Calculated properties

AlN [P4$_{2}$/mnm] by PET-OMAD-S (machine-learned potential) (remark: without LO-TO splitting) => highest zone-center phonon 794 cm⁻¹; vs experiment: AlN (F-43m): highest zone-centre phonon 646 cm⁻¹ (film, infrared spectroscopic ellipsometry)
BaAg2Ga3 [P6/mmm] by DFT (PBEsol) (remark: without LO-TO splitting) => highest zone-center phonon 185 cm⁻¹
LiBiSSe [R3m] by DFT (PBEsol) (remark: without LO-TO splitting) => highest zone-center phonon 251 cm⁻¹
Nb$_{2}$HfSi$_{2}$C$_{5}$ [R3m] by r2SCAN meta-GGA (remark: without LO-TO splitting) => highest zone-center phonon 826 cm⁻¹
CrB-type ScSi [Cmcm] by HSE06 hybrid DFT (remark: without LO-TO splitting) => highest zone-center phonon 402 cm⁻¹
RhZr$_{2}$Mg [P4mm], at a pressure of 6 GPa by HISS (remark: without LO-TO splitting) => highest zone-center phonon 318 cm⁻¹
V$_{2}$Nb [Fd-3m] by SevenNet-l3i5 (machine-learned potential) (remark: without LO-TO splitting) => highest zone-center phonon 313 cm⁻¹
AgTa$_{3}$ [Pm-3n] by HSE06 hybrid DFT (remark: without LO-TO splitting) => highest zone-center phonon 242 cm⁻¹
HgNiYSi$_{2}$ [I-4m2] by MACE-MPA-0 (machine-learned potential) (remark: without LO-TO splitting) => highest zone-center phonon 443 cm⁻¹
MnCs$_{2}$I$_{5}$Br [I4mm] by DFT (PBEsol) (remark: without LO-TO splitting) => highest zone-center phonon 239 cm⁻¹
YPt3P [P4mm], -3% biaxial strain in the (001) plane, other dimensions held by DFT (PBEsol) (remark: without LO-TO splitting) => highest zone-center phonon 494 cm⁻¹
AlIn$_{2}$PSb$_{2}$ [Cm], at a pressure of 1 GPa by r2SCAN meta-GGA (remark: without LO-TO splitting) => highest zone-center phonon 416 cm⁻¹
zircon-type HfSiO$_{4}$, +0.5% [001] uniaxial strain by DFT (PBEsol) (remark: without LO-TO splitting) => highest zone-center phonon 1012 cm⁻¹; vs experiment: unstrained HfSiO4 (I41/amd): highest zone-centre phonon 1018 cm⁻¹ (Raman spectroscopy)
TaFe2Rh [I4/mmm] by MACE-MPA-0 (machine-learned potential) (remark: without LO-TO splitting) => highest zone-center phonon 181 cm⁻¹
AuBiOTe [Cmme], at 4.5 GPa by DFT (PBEsol) (remark: without LO-TO splitting) => highest zone-center phonon 394 cm⁻¹
TiSe [P6$_{3}$/mmc], +0.5% [0001] uniaxial strain by DFT-LDA (remark: without LO-TO splitting) => highest zone-center phonon 279 cm⁻¹
ZrSr$_{6}$O$_{8}$ [Fm-3m] by rigid-ion Morse (force field) (remark: without LO-TO splitting) => highest zone-center phonon 682 cm⁻¹
Bi$_{2}$STeF$_{2}$ [P3m1] by PET-MAD-S 1.6+D3(BJ) (machine-learned potential) (remark: without LO-TO splitting) => highest zone-center phonon 272 cm⁻¹
stannite-type SnZnCu$_{2}$S$_{4}$ by DFT (PBEsol) (remark: without LO-TO splitting) => highest zone-center phonon 343 cm⁻¹; vs experiment: SnZnCu2S4 (I-4): highest zone-centre phonon 352 cm⁻¹ (single crystal, polarised Raman scattering)
WRuO$_{5}$ [I4mm] by r2SCAN meta-GGA (remark: doubtful; without LO-TO splitting) => highest zone-center phonon 986 cm⁻¹
BeS [P-3m1] by HSE06+D3 (remark: without LO-TO splitting) => highest zone-center phonon 611 cm⁻¹
Ca4AsSbO [I4mm], +1.6% biaxial strain in the (100) plane, other dimensions held by DFT (PBEsol) (remark: without LO-TO splitting) => highest zone-center phonon 374 cm⁻¹
MnSn [P213], on the lattice of MnGe by PET-OMat-S (machine-learned potential) (remark: without LO-TO splitting) => highest zone-center phonon 352 cm⁻¹
delta-Ni$_{2}$Al$_{3}$ [P-3m1], -3% [11-20] uniaxial strain by r2SCAN meta-GGA (remark: without LO-TO splitting) => highest zone-center phonon 401 cm⁻¹